{"compound": "TaWMo2", "space_group": "P2/m", "system": "ε_biax = -1% in the (001) plane", "method": "DFT-PBE", "average DOS within approximately ±0.2 eV of the Fermi level [states/eV per atom]": 0.419, "mean Fermi speed [10⁵ m/s]": 7.364, "energy relative to the unstrained structure [meV/atom]": 4.604, "average in-plane normal stress (+ tensile, − compressive) [GPa]": -4.402}
{"compound": "ordered Mg0.5Cd0.5Se0.75Te0.25", "space_group": "Cm", "system": "ε_biax = +1.2% in the (001) plane", "method": "DFT-PBE", "energy relative to the unstrained structure [meV/atom]": 1.359, "average in-plane normal stress (+ tensile, − compressive) [GPa]": 0.622}
{"compound": "ordered WS1.25Se0.75", "space_group": "P3m1", "system": "ε_biax = -3% in the (0001) plane", "method": "GFN1-xTB (tight binding)", "computed direct band gap [eV]": 1.526}
{"compound": "wurtzite zinc monoselenide", "space_group": "P6_3mc", "expt.": "ZnSe (F-43m): shear modulus 29.1 GPa, Young's modulus 68.9 GPa", "method": "PET-MAD-S 1.6 (machine-learned potential)", "Hill shear modulus [GPa]": 28.50, "VRH-averaged elastic modulus E [GPa]": 73.89, "C11 [GPa]": 100.8, "C12 [GPa]": 43.34, "C13 [GPa]": 34.91, "C33 [GPa]": 117.0}
{"compound": "NiCdCuAl", "space_group": "F-43m", "system": "at the lattice parameters of NiPtCuAl", "method": "DFT-PBE", "average DOS within approximately ±0.2 eV of the Fermi level [states/eV per atom]": 0.357, "mean Fermi speed [10⁵ m/s]": 8.908, "maximum site-projected spin moment [μ_B]": 0.000}
{"compound": "LiBiZr2O6", "space_group": "P4/mmm", "method": "AM05", "conduction-band effective mass [m_0]": 0.45}
{"compound": "beta-Cu2HgI4", "space_group": "I-42m", "system": "+2.4% uniaxial strain along [110]", "expt.": "unstrained Cu2HgI4 (I-42m): volume 32.45 Å³/atom (diffraction)", "method": "GFN1-xTB (tight binding)", "V/N [Å³ per atom]": 34.0}
{"compound": "FeB-type manganese monoboride", "space_group": "Pnma", "system": "magnetic moments reversed on every other (010) plane", "expt.": "MnB (orthorhombic, Pnma): density 6.45 g/cm³ (298 K)", "method": "DFT-PBE", "density [g/cm3]": 6.635, "mean NN distance [Å]": 1.974}